DFT results

## HfN₆Zr₅ [P2/m], -1.2% isotropic strain within the (001) plane
GGA-PBEsol results
lattice constant a: 5.500 Å
lattice constant b: 3.173 Å
lattice constant c: 7.949 Å
density: 8.602 g/cm³
mean distance to the nearest neighbour: 2.248 Å
shortest distance from Zr to its first shell of neighbours: 2.256 Å

## Cl₂N₂TiZr [Pmm2]
PBE+D3(BJ) results
lattice constant a: 3.394 Å
lattice constant b: 4.026 Å
lattice constant c: 7.921 Å
density: 3.651 g/cm³
mean distance to the nearest neighbour: 2.208 Å

## CSi [Pmma], under 4 GPa pressure
r²SCAN results
lattice constant a: 2.587 Å
lattice constant b: 3.407 Å
lattice constant c: 4.728 Å
density: 3.196 g/cm³
mean distance to the nearest neighbour: 1.751 Å
shortest distance from C to its first shell of neighbours: 1.563 Å
experimental value: CSi (α, P63mc) at ambient pressure: density = 3.18 g/cm³ (single crystal, whisker)

## HfNbSi₈Ti₂ [Pm]
r²SCAN results
lattice constant a: 7.124 Å
lattice constant b: 3.592 Å
lattice constant c: 7.196 Å
density: 5.509 g/cm³
mean distance to the nearest neighbour: 2.512 Å
β of the conventional cell: 104.4 °

## LaNbO₆Pb₂ [Pmm2], -1% uniaxial strain parallel to [001]
GGA-PBEsol results
lattice constant a: 3.967 Å
lattice constant b: 7.964 Å
lattice constant c: 5.399 Å
density: 7.226 g/cm³
mean distance to the nearest neighbour: 2.078 Å
shortest distance from Pb to its first shell of neighbours: 2.299 Å

## MnP-type FeP [Pnma], +1% isotropic strain within the (010) plane
GGA-PBEsol results
lattice constant a: 5.154 Å
lattice constant b: 2.979 Å
lattice constant c: 5.773 Å
density: 6.506 g/cm³
mean distance to the nearest neighbour: 2.219 Å
shortest distance from P to its first shell of neighbours: 2.219 Å
experimental value: FeP (orthorhombic MnP-type, Pnma): a = 5.203, b = 3.108, c = 5.802 Å (Pnma setting, powder X-ray diffraction, on the paper's own axes); unstrained FeP (MnP type, Pnma): density = 6.07 g/cm³ (298 K)

## Cd₂HgMg₂S₅ [R3m]
GGA-PBEsol results
lattice constant a: 4.087 Å
lattice constant c: 49.83 Å
density: 4.384 g/cm³
mean distance to the nearest neighbour: 2.485 Å

## NiSn₈Zn [C222], -0.75% isotropic strain within the (100) plane
GGA-PBE results
lattice constant a: 6.509 Å
lattice constant b: 11.79 Å
lattice constant c: 6.429 Å
density: 7.228 g/cm³
mean distance to the nearest neighbour: 2.752 Å
shortest distance from Zn to its first shell of neighbours: 2.875 Å

## CGeSi₂ [Pm]
GGA-PBEsol results
lattice constant a: 5.771 Å
lattice constant b: 3.462 Å
lattice constant c: 6.130 Å
density: 3.818 g/cm³
mean distance to the nearest neighbour: 2.051 Å
β of the conventional cell: 90.22 °

## cubic K2SnBr6 [Fm-3m], at 2 GPa
r²SCAN results
lattice constant a: 10.29 Å
density: 4.121 g/cm³
mean distance to the nearest neighbour: 2.824 Å
mean distance from the Sn site to its 6 nearest neighbours: 2.591 Å
experimental value: K2SnBr6 (K2PtCl6 type, Fm-3m) at ambient pressure: a = 10.48 Å; K2SnBr6 (phase not stated) at ambient pressure: density = 3.783 g/cm³

## AsGa₄P₃ [R3m]
GGA-PBEsol results
lattice constant a: 3.884 Å
lattice constant c: 38.06 Å
density: 4.475 g/cm³
mean distance to the nearest neighbour: 2.364 Å

## O₄PbSn₃, 2D slab, uniaxial Δa/a0 = +2.4%, with a the shortest lattice vector
GGA-PBEsol results
lattice constant a: 4.163 Å
lattice constant b: 7.027 Å
mean distance to the nearest neighbour: 2.190 Å
height between the outermost atoms: 2.397 Å
shortest distance from Sn to its first shell of neighbours: 2.143 Å
longest distance from Sn to its first shell of neighbours: 2.296 Å

## AlO₃Y [R3̄c], -1.2% uniaxial strain parallel to [0001]
GGA-PBEsol results
lattice constant a: 5.268 Å
lattice constant c: 12.45 Å
density: 5.459 g/cm³
mean distance to the nearest neighbour: 1.954 Å
shortest distance from Al to its first shell of neighbours: 1.884 Å
longest distance from Al to its first shell of neighbours: 1.884 Å
experimental value: unstrained AlO3Y (perovskite, Pnma): density = 5.37 g/cm³ (single crystal)

## Ag₃Cu₃Sn₂ [P4mm], -1.5% isotropic strain within the (001) plane
r²SCAN results
lattice constant a: 3.242 Å
lattice constant c: 12.72 Å
density: 9.336 g/cm³
mean distance to the nearest neighbour: 2.731 Å
shortest distance from Sn to its first shell of neighbours: 2.794 Å
longest distance from Sn to its first shell of neighbours: 3.700 Å

## ClScTe, 2D slab, uniaxial Δa/a0 = +2%, with a the shortest lattice vector
r²SCAN results
lattice constant a: 4.569 Å
mean distance to the nearest neighbour: 2.455 Å
height between the outermost atoms: 5.963 Å
shortest distance from Sc to its first shell of neighbours: 2.264 Å
longest distance from Sc to its first shell of neighbours: 2.264 Å
transverse strain in the plane: -1.516 %

## VTiCN [R3m], -1% uniaxial strain along [1-100]
GGA-PBEsol results
lattice constant a: 2.925 Å
lattice constant c: 14.54 Å
density: 5.739 g/cm³
mean distance to the nearest neighbour: 2.061 Å
shortest distance from Ti to its first shell of neighbours: 2.088 Å
longest distance from Ti to its first shell of neighbours: 2.110 Å

## Mo3Ag [P2/m], -1.5% uniaxial strain along [100]
DFT-LDA results
lattice constant a: 5.207 Å
lattice constant b: 4.397 Å
lattice constant c: 5.474 Å
density: 10.79 g/cm³
mean distance to the nearest neighbour: 2.586 Å
shortest distance from Mo to its first shell of neighbours: 2.492 Å

## CoP3 [Im-3], -0.75% biaxial strain in the (111) plane
GGA-PBE results
lattice constant a: 7.693 Å
density: 4.432 g/cm³
mean distance to the nearest neighbour: 2.210 Å
shortest distance from Co to its first shell of neighbours: 2.210 Å
longest distance from Co to its first shell of neighbours: 2.222 Å
strain normal to the (111) plane: 0.447 %
experimental value: unstrained CoP3 (skutterudite, Im-3): a = 7.707 Å (298 K), density = 4.41 g/cm³ (298 K, X-ray density)

## MoS₈VW₂ [Pmm2], -1% isotropic strain within the (010) plane
PBE+D3(BJ) results
lattice constant a: 3.120 Å
lattice constant b: 11.94 Å
lattice constant c: 5.409 Å
density: 6.354 g/cm³
mean distance to the nearest neighbour: 2.374 Å
shortest distance from V to its first shell of neighbours: 2.339 Å

## GeNiPtSi [Pmn2₁], +0.8% isotropic strain within the (100) plane
GGA-PBE results
lattice constant a: 3.533 Å
lattice constant b: 5.555 Å
lattice constant c: 6.022 Å
density: 9.962 g/cm³
mean distance to the nearest neighbour: 2.398 Å
shortest distance from Ni to its first shell of neighbours: 2.438 Å

## C₂NbTa [R3̄m]
r²SCAN results
lattice constant a: 3.164 Å
lattice constant c: 31.00 Å
density: 11.04 g/cm³
mean distance to the nearest neighbour: 2.230 Å

## InSb [P4/mmm], under 0.5 GPa pressure
GGA-PBEsol results
lattice constant a: 3.050 Å
lattice constant c: 5.978 Å
density: 7.065 g/cm³
mean distance to the nearest neighbour: 2.989 Å
shortest distance from In to its first shell of neighbours: 2.989 Å
longest distance from In to its first shell of neighbours: 3.050 Å
experimental value: InSb (F-43m) at ambient pressure: density = 5.77 g/cm³ (300 K)

## Mo₂S₂SeTe [P3m1]
PBE+D3(BJ) results
lattice constant a: 3.258 Å
lattice constant c: 12.61 Å
density: 6.624 g/cm³
mean distance to the nearest neighbour: 2.499 Å
shortest distance from Te to its first shell of neighbours: 2.691 Å
longest distance from Te to its first shell of neighbours: 2.691 Å

## AsCN₄Ta₆ [Pm]
GGA-PBE results
lattice constant a: 5.448 Å
lattice constant b: 6.011 Å
lattice constant c: 5.465 Å
density: 13.10 g/cm³
mean distance to the nearest neighbour: 2.125 Å
β of the conventional cell: 119.5 °

## WMoTe4 [C2/m], -0.75% uniaxial strain along [010]
rev-vdW-DF2 results
lattice constant a: 28.86 Å
lattice constant b: 3.509 Å
lattice constant c: 6.134 Å
density: 8.647 g/cm³
mean distance to the nearest neighbour: 2.731 Å
shortest distance from W to its first shell of neighbours: 2.733 Å

## Ga₂MnO₆Si [P6̄m2], under 9 GPa pressure
GGA-PBEsol results
lattice constant a: 3.112 Å
lattice constant c: 11.75 Å
density: 5.367 g/cm³
mean distance to the nearest neighbour: 1.828 Å
shortest distance from Si to its first shell of neighbours: 1.702 Å
longest distance from Si to its first shell of neighbours: 1.797 Å

## As₃Cu₉Ni₂ [Amm2]
GGA-PBE results
lattice constant a: 4.184 Å
lattice constant b: 18.33 Å
lattice constant c: 4.651 Å

## Al₂B₆Cu [C2/m], -1.2% isotropic strain within the (001) plane
GGA-PBEsol results
lattice constant a: 8.155 Å
lattice constant b: 2.968 Å
lattice constant c: 6.212 Å
density: 4.054 g/cm³
mean distance to the nearest neighbour: 1.919 Å
shortest distance from Al to its first shell of neighbours: 2.318 Å

## In₂STe [R3̄m], under 4 GPa pressure
GGA-PBEsol results
lattice constant a: 4.099 Å
lattice constant c: 19.50 Å
density: 6.833 g/cm³
mean distance to the nearest neighbour: 2.823 Å
shortest distance from In to its first shell of neighbours: 2.771 Å
longest distance from In to its first shell of neighbours: 2.979 Å

## TaNbW2Se8 [Pmm2], +0.8% biaxial strain in the (010) plane
rev-vdW-DF2 results
lattice constant a: 3.400 Å
lattice constant b: 12.91 Å
lattice constant c: 5.899 Å
density: 8.167 g/cm³
mean distance to the nearest neighbour: 2.577 Å
shortest distance from Ta to its first shell of neighbours: 2.580 Å

## InGaPAs [R3m], -1.2% biaxial strain in the (0001) plane
DFT-LDA results
lattice constant a: 3.986 Å
lattice constant c: 20.10 Å
density: 5.232 g/cm³
mean distance to the nearest neighbour: 2.438 Å
shortest distance from In to its first shell of neighbours: 2.520 Å
longest distance from In to its first shell of neighbours: 2.531 Å

## TiSn2Se6, sheet, +3% uniaxial strain along a shortest lattice vector
GGA-PBE results
lattice constant a: 3.826 Å
lattice constant b: 19.74 Å
mean distance to the nearest neighbour: 2.663 Å
height between the outermost atoms: 3.181 Å
shortest distance from Sn to its first shell of neighbours: 2.722 Å
longest distance from Sn to its first shell of neighbours: 2.764 Å